Calculated properties

## As2Se3 [C2/m], W substituting for As (3-fold site), 1 in 12
r2SCAN+rVV10 results
total spin moment m$_{s}$ of the cell: 3 μ_B
largest on-site spin moment: 1.686 μ_B

## MnB$_{2}$GeO$_{6}$ [R-3, #148], cadmium replacing boron (Cd$_{\mathrm{B}}$), 1-in-8 replacement
r²SCAN results
ΔE$_{sub}$: 6.59 eV

## (010) Sc$_{3}$GaAlN$_{5}$ surface [Imm2, #44], 4.4 Å thick layer
vdW-DF-cx results
conduction band minimum below the vacuum level: 2.69 eV

## Hf$_{3}$MoRu$_{2}$ [P4/mmm, #123]
optB88-vdW results
calculated band gap: 0.00 eV

## CuHgSeBr [Pmma]
DD-RSH-CAM results
calculated maximum gap around the Fermi energy: 2.354 eV
calculated gap between the highest occupied and lowest unoccupied levels: 2.354 eV

## La$_{4}$AgZn$_{3}$ [P4/mmm, #123], palladium replacing silver (Pd$_{\mathrm{Ag}}$), 1-in-4 replacement
PBEsol results
ΔE$_{sub}$: -0.89 eV

## (100) BaSr$_{2}$Pd$_{2}$ surface [Cmc2$_{1}$, #36], 4.5 Å thick layer
HSE06 results
near-Fermi-level density of states (DOS, window half-width ≈ 0.2 eV): 0.605 states/eV per atom

## Mg$_{3}$ZrIr$_{4}$ [P4/mmm, #123], neutral magnesium antisite on the iridium site (Mg$_{\mathrm{Ir}}$), supercell size: 32 atoms, reference: pure elements
HSE06 results
remark: doubtful: it includes the strain energy of another functional's geometry
E$_{form}$: 0.88 eV

## Co2PdAl3 [P4/mmm], (110) surface, 5.9 Å film
r2SCAN+rVV10 results
surface energy: 2.22 J/m²

## (010) SnPtS$_{2}$Te$_{2}$ surface [Imm2, #44], 7.8 Å thick layer
HSE06 results
ionization potential: 5.49 eV

## Si$_{5}$C$_{2}$Sn$_{3}$ [Cm, #8]
PBEsol results
near-Fermi-level density of states (DOS, window half-width ≈ 0.4 eV): 0.233 states/eV per atom

## Zr$_{2}$Pd$_{2}$AlSb [I-42d, #122]
r²SCAN results
E$_{f}$: -0.86 eV/atom

## YNiZn$_{11}$ [P-1, #2], neutral zinc vacancy (V$_{\mathrm{Zn}}$) (next to 2 Ni and 8 Zn), supercell size: 26 atoms, reference: pure elements
HSE06 results
remark: doubtful: it includes the strain energy of another functional's geometry
E$_{form}$: 1.15 eV

## NbWMo2 [P4/mmm], neutral H interstitial, 32-atom cell
PBEsol results
near-Fermi-level density of states (DOS, window half-width ≈ 0.4 eV): 0.479 states/eV per atom

## Mg2La3Pt2AuIn [Amm2]
r²SCAN results
near-Fermi-level density of states (DOS, window half-width ≈ 0.4 eV): 0.668 states/eV per atom

## Sc$_{5}$HfZn$_{6}$, slab model of the (010) surface, ~14 Å thick ({110} of the parent cubic lattice), outermost Sc replaced by Zr
HSE06 results
electron work function: 4.16 eV

## (110) GaAlNAs surface [P222$_{1}$, #17], 7.1 Å thick layer
r2SCAN+rVV10 results
surface energy: 0.52 J/m²

## Ni6Sb [P4/mmm], neutral Ni vacancy (site 2 of 3), 28-atom cell, Sb-rich
r²SCAN results
E$_{form}$: 1.52 eV

## AlAsSiS [P3m1, #156], 2D sheet, 2 layers thick
GW (G0W0 from HSE06) results
calculated E$_{g}$ (direct): 3.279 eV

## HgZn4S3Se2 [Imm2], (100) surface, 7.9 Å film
HISS+SOC results
calculated E$_{g}$ (direct): 2.834 eV

## MgAgCl3 [R-3], (11-20) surface, 6.5 Å film
HISS results
ionization potential: 8.54 eV

## AuCuIn$_{4}$ [P4/mmm, #123]
r²SCAN results
lattice constant a: 4.532 Å
c: 6.507 Å

## NaCd4P3 [R-3m], (11-20) surface, 4.3 Å film
sX-LDA results
calculated band gap: 0.87 eV
experiment: NaCd4P3 (R-3m): band gap 1.0 eV (nanostructure, diffuse reflectance)

## (001) IrAsTe surface [P2$_{1}$/c, #14], 15.5 Å thick layer
r²SCAN results
conduction band minimum below the vacuum level: 4.57 eV